Calculated properties

Compound	Space group	Functional	Remark	E_f [eV per atom]	observed
GaTaTe₄	P2/m, No. 10	LDA	doubtful: it includes the strain energy of another functional's geometry	-0.16	-
MgSc₃	Imm2, No. 44	LAK	doubtful: it includes the strain energy of another functional's geometry	0.05	-
Ga₂TeSe	P3̄m1, No. 164	PET-OMAD-S+D3(BJ) (machine-learned potential)	-	-0.36	-
GeCSi6O16	P-4	r2SCAN+rVV10	doubtful: it includes the strain energy of another functional's geometry	-2.62	-
CoNiGeSi	Pmc2₁, No. 26	PBEsol	-	-0.48	-
In2AlAs3	P3m1	PET-OMat-S (machine-learned potential)	-	-0.29	-
HfTiO4	I41/amd	MACE-MPA-0 (machine-learned potential)	-	-3.27	HfTiO4 (orthorhombic alpha-PbO2 type, disordered, Pbcn): formation enthalpy = -2034 kJ/mol (powder, 298 K, oxide-melt solution calorimetry with tabulated oxide enthalpies)
NbAsI	Cm, No. 8	MACE-MPA-0 (machine-learned potential)	-	-0.27	-
MgZnSnGeO₆	R3, No. 146	PBEsol	-	-1.94	-
Cu4In3Sn	Pmm2	RPBE	doubtful: it includes the strain energy of another functional's geometry	0.03	-
Al₃InN₄	Cm, No. 8	SCAN	doubtful: it includes the strain energy of another functional's geometry	-1.22	-
A-type scandium sesquioxide	-	PBEsol	-	-3.55	Sc2O3 (Ia-3): formation enthalpy = -1908.7 kJ/mol, or -3.9565 eV/atom (298 K)